Computed values

D8m pentatungsten trisilicide, (101) slab by DFT-r2SCAN => surface formation energy 2.32 J/m^2
K3VO4 (space group P213) by DD-r2SCANH => energy by which the lowest direct gap exceeds the band gap with the DD-r2SCANH functional 0.00 eV
orthorhombic Na2O2Zn (space group Pbcn), element: Na, temperature: 600, vacancies: 2 by PET-MAD corrected by r2SCAN, by classical dynamics => log₁₀ σ_Na (ionic, 600 K, 2% of Na sites vacant, value or upper limit) -0.28 log₁₀ of S/cm, activation energy for Na diffusion with 2% Na vacancies from MD with a DFT-corrected potential 0.19 eV
orthorhombic AlBV (space group Cmcm) by DFT-r2SCAN (remark: the magnetic order is undecided) => highest magnetic moment on any atom 0.20 Bohr magnetons, magnetization 0.08 T, absolute DOS spin polarization at EF 30 %, energy of the lowest non-ferromagnetic order relative to the ferromagnetic state 0.0 meV per magnetic atom
HfO2: polar orthorhombic HfO2 with 1 La, 1 O and 1 Ta added, and 2 Hf removed, in charge state −2, structure d736ff by our DFT code (PBEsol) => total energy change from the initial state -0.08 eV
RaNpN2 (space group R-3m) by DFT-r2SCAN => ΔHf -1.08 eV atom⁻¹
orthorhombic F7TlY2 (space group Pmmn) by DFT-r2SCAN => theoretical band-gap energy 5.84 eV
tetragonal AlCaInTe4 (space group P4/nbm), start: r²SCAN by G0W0@r2SCAN => smallest direct quasiparticle gap from G0W0 on top of r2SCAN 1.90 eV, r2SCAN-based G0W0 direct–fundamental gap difference 0.32 eV
rhombohedral C2TaTi (space group R-3m) by DFT-r2SCAN => V/N 10.6 Å³ per atom
triclinic Mo12Ru6Se24Sn (space group P1) by r2SCAN+rVV10 => ΔHf -0.60 eV atom⁻¹
cubic LuPoRh (space group F-43m), (110) slab by r2SCAN+rVV10 => work function φ 3.62 eV
WB2P4 (space group P63mc) by HSE06 with spin-orbit coupling => Eg(HSE06) − Eg(HSE06+SOC) 0.05 eV
Pd4P (space group P-421c), (210) surface by DFT-r2SCAN => surface formation energy 1.44 J/m^2
(ZnTe)_(1−x)(CdTe)_x with x = 25% (Cu doping 10^17.5 cm⁻³, In co-doping 10^16.3 cm⁻³, growth temp. 900 °C, anion share 0.3) by VASP (PBEsol) (remark: in holes, at the solubility limit) => log10 of the doping limit per cubic centimeter 19.58
orthorhombic strontium monosilicide (space group Pnma) by DFT-r2SCAN => ΔHf -0.54 eV atom⁻¹; vs observed: SrSi (Cmcm): formation enthalpy -103.4 kJ/mol (powder, 298 K, Knudsen effusion mass spectrometry and weight loss)
cubic LaPt (space group Pm-3m), (111) slab by r2SCAN+rVV10 => surface formation energy 1.11 J/m^2
LaRhGe2 (space group Cmcm), (110) surface by DFT-r2SCAN => surface formation energy 1.21 J/m^2
tetragonal Bi2NiSm (space group P4/nmm), (001) slab by learned potential, on a structure that it relaxed and DFT didn't => MLIP adsorption energy of C (MLIP-relaxed structure, no DFT relaxation) 3.76 eV, CH3 adsorption energy from a machine learning potential (structure relaxed with that potential, not DFT) 0.82 eV, adsorption energy difference (C minus CH3) from a machine-learning interatomic potential at its own optimized geometry without DFT reoptimization 2.94 eV
Pt/Co/Ir(111) (ε = −2%, T = 200 °C) by RPBE adsorption energies and vibrations in a desorption rate by detailed balance => thermal desorption temperature 157 K
orthorhombic AlLaNi4 (space group Cmmm), H at an interstitial site by DFT-r2SCAN => interstitial hydrogen binding energy 0.28 eV, change in cell volume induced by one extra hydrogen atom 3.2 Å^3, change in total magnetic moment of the cell on adding one H atom 0.00 Bohr magnetons
trigonal Hf2PdS6 (space group P-3m1) by r2SCAN+rVV10 => V/N 21.1 Å³ per atom
trigonal LaRu4Th (space group P-3m1) by DFT-PBE => D_calc 11.32 g/cm³, crystal binding energy relative to isolated atoms 6.47 eV atom⁻¹, N(EF) 1.08 per eV per atom
cubic HHgPd3 (space group Pm-3m), (221) slab by r2SCAN+rVV10 => surface formation energy 1.55 J/m^2
orthorhombic Al4Gd2La (space group Immm) by DFT-r2SCAN => highest magnetic moment on any atom 7.36 Bohr magnetons, magnetization 1.03 T, absolute DOS spin polarization at EF 2 %, energy of the lowest non-ferromagnetic order relative to the ferromagnetic state 9 meV per magnetic atom
orthorhombic InLuO4Sr (space group Pnma) by r2SCAN+rVV10 => ΔHf -3.00 eV atom⁻¹
trigonal Ag2BaS2 (space group P-3m1), element: Ag, temperature: 600, vacancies: 0 by PET-MAD corrected by r2SCAN+rVV10, by classical dynamics (remark: an upper limit) => logarithm of the silver tracer diffusion coefficient D* (or its upper limit) in the pristine crystal at 600 K -6.27 log₁₀ of cm²/s, log σ_ion (or upper bound) for Ag in the ideal lattice from DFT-corrected MLIP MD at T = 600 K -1.26 S/cm
orthorhombic InPd4Sb3 (space group Imm2) by r2SCAN+rVV10 => V/N 20.1 Å³ per atom
SiO2: α-quartz with 1 O and 3 H added, and 1 Si removed, structure 924879 by our DFT code (PBEsol) => total energy change from the initial state -0.02 eV
hexagonal PRhSc (space group P-62m), (11-21) slab by DFT-r2SCAN => surface formation energy 1.41 J/m^2
scheelite-type lead tungstate by r2SCAN+rVV10 => CBM effective mass 1.13 m_0
CsCl-type barium telluride by r2SCAN+rVV10 => V/N 37.3 Å³ per atom; vs observed: BaTe (Fm-3m): volume 42.62 Å³/atom (diffraction)
orthorhombic AgBaTe3Y (space group Cmcm) by r2SCAN+rVV10 => ΔHf -1.49 eV atom⁻¹